{"compound": "CuSnZn", "space_group": "#216", "method": "r2SCAN", "compression modulus [GPa]": 86}
{"compound": "GeSb2Zn", "space_group": "#160", "method": "r2SCAN+rVV10", "compression modulus [GPa]": 53}
{"compound": "CoPd8Sc2Ti", "space_group": "#123", "method": "r2SCAN", "compression modulus [GPa]": 164}
{"compound": "B5O3N3", "space_group": "Pmmn", "method": "r2SCAN", "compression modulus [GPa]": 94}
{"compound": "CrWO4", "space_group": "P-421m", "method": "r2SCAN+U", "compression modulus [GPa]": 240}
{"compound": "AlHf2Mn3", "space_group": "#166", "method": "r2SCAN", "compression modulus [GPa]": 97}
{"compound": "AlB2Fe2", "space_group": "#127", "measured": "AlB2Fe2 (Cmmm): bulk modulus 162.4 GPa (298 K, mechanical resonance)", "method": "r2SCAN", "compression modulus [GPa]": 256}
{"compound": "NaCdOF", "space_group": "P4/mmm", "method": "r2SCAN+rVV10", "compression modulus [GPa]": 101}